First-principles data

At the r2SCAN+U level, La3NpO7 (space group P-1) shows a NN Np–O separation of 2.03 Å and a NN La–O separation of 2.34 Å.

At the r2SCAN+U level, Ra2NbVO6 (space group I4/mmm) shows a me* in the ab plane of 0.46 m_0.

According to DFT-r2SCAN, Ca3(PO4)2 (space group P21/c) has a density of states effective mass for electrons of 0.60 m_0, a CB effective density of states at 300 K of 1.2e+19 cm⁻³, an energy separation to the next conduction band of 1.13 eV, an effective mass of holes of 10 m_0, a hole density-of-states effective mass of 13 m_0 and a NV (300 K) of 1.2e+21 cm⁻³.

According to r2SCAN+rVV10, BaHfCl6 (space group C2/c) has an EFG Vzz (Ba) of 5.61 ×10²¹ V/m², a (Vxx − Vyy)/Vzz at the Ba site of 0.09, a modulus of the barium nuclear quadrupole coupling e²Qq/h of 32.0 MHz, a highest Ba NQR frequency of 16.0 MHz, an EFG Vzz (Hf) of -8.88 ×10²¹ V/m² and a (Vxx − Vyy)/Vzz at the Hf site of 0.22.

According to DFT-r2SCAN, TiTa3Cr8 (space group R3m) has a C11 of 373 GPa, a C12 of 190 GPa, a C13 of 182 GPa, a C33 of 380 GPa, a C44 of 84.8 GPa and a C14 of -11.1 GPa.

At the DFT-r2SCAN level, Ca3Pd2Zn2 (space group Pbcm) shows a 4d orbital population per Pd atom (occupied states) of 9.7, an occupied Pd 4d band center relative to the Fermi level of -3.08 eV, a 3d orbital population per Zn atom (occupied states) of 10 and an occupied Zn 3d band center relative to the Fermi level of -7.27 eV.

According to DFT-r2SCAN, Ca2Mg3Pd2 (space group C2/m) has an absorptive part of the interband relative permittivity at 3 eV of 4.9 and an absorptive part of the interband relative permittivity at 5 eV of 3.6.

At the DFT-HSE06 level, Ge2S3Br2 (space group P-1) shows a calculated bandgap energy of 3.60 eV.

At the DFT-r2SCAN level, BaAu7Ge2 (space group Cmmm) shows a 4p orbital population per Ge atom (occupied states) of 3.2 and an occupied Ge 4p band center relative to the Fermi level of -3.75 eV.

At the DFT-r2SCAN level, V2Ni3Si (space group R-3m) shows a magnetic moment of 0.00 μB/atom.

According to DFT-r2SCAN, CaIrIn2Al2 (space group Pmma) has a ΔEf of -0.62 eV/atom.

At the DFT-r2SCAN level, Zr6RhZn (space group R-3) shows a Zr 4d PDOS at EF (states/eV/Zr atom) of 1.20, a Rh 4d PDOS at EF (states/eV/Rh atom) of 0.43 and a Zn 3d PDOS at EF (states/eV/Zn atom) of 0.030.

According to r2SCAN+rVV10, Cs2Cu2CrTe4 (space group C2/m) has a magnetic moment on the chromium atom of 3.20 μB.

At the r2SCAN+rVV10 level, GeS (space group P63mc) shows a cell volume per atom of 23.5 Å^3/atom. As measured, GeS (Pnma) has a volume of 20.48 Å³/atom (diffraction).

At the DFT-r2SCAN level, LuCd2SbO6 (space group R3) shows an EFG Vzz (Lu) of 2.18 ×10²¹ V/m², a (Vxx − Vyy)/Vzz at the Lu site of 0.00, a modulus of the lutetium nuclear quadrupole coupling e²Qq/h of 184 MHz, a highest Lu NQR frequency of 39.3 MHz, an EFG Vzz (Sb) of 0.26 ×10²¹ V/m² and a (Vxx − Vyy)/Vzz at the Sb site of 0.00.

According to DFT-r2SCAN, ScPdAuSn (space group F-43m) has a bare Drude plasma energy of 5.07 eV, an energy of the lowest-lying plasmon of 12.60 eV, a negative of the ratio of the real to the imaginary part of the permittivity at 633 nm of 0.65, an αs (opaque sample) of 40 %, a visible transmittance T_vis at a film thickness of 10 nm of 38 % and a mean imaginary dielectric constant ε₂ due to interband transitions at wavelengths of 800 to 2500 nm of 31.